Computed values

monoclinic Na2ZnGeO4 (space group No. 12), (010)-oriented surface, 6.1 Å thick / PBE / theoretical E_g (direct) 2.498 eV
zinc-blende TiC (space group F-43m), (110) surface, 11.6 Å film / LAK / theoretical E_g (direct) 0.602 eV
alpha-MgH2 (space group No. 136), (100)-oriented surface, 11.2 Å thick / HSE06 / theoretical E_g (direct) 4.675 eV
alpha-quartz SiO2 (space group P3221), (0001) surface, 9.1 Å film / r2SCAN+D3(BJ) / theoretical E_g (direct) 4.470 eV; vs measured: bulk SiO2 (P42/mnm): optical gap = 8.75 eV (single crystal, 290 K, optical absorption threshold)
rhombohedral BaSrF4 (space group No. 166) / HSE06@PBE / theoretical E_g (direct) 8.615 eV
rock-salt ScN (space group Fm-3m), (001) surface, 9.0 Å film / PBE (remark: doubtful: the gap is so narrow that the bands may be crossed or inverted) / theoretical E_g (direct) 0.085 eV; vs measured: bulk ScN (rock-salt, Fm-3m): smallest direct gap = 2.1 eV
rock-salt NaCl (space group No. 225), (001)-oriented surface, 11.2 Å thick / PBE0@PBE / theoretical E_g (direct) 7.132 eV; vs measured: bulk NaCl (rock-salt, Fm-3m): band gap = 8.5 eV (approximate)
cubic Na3SbSe4 / PBEsol / theoretical E_g (direct) 0.878 eV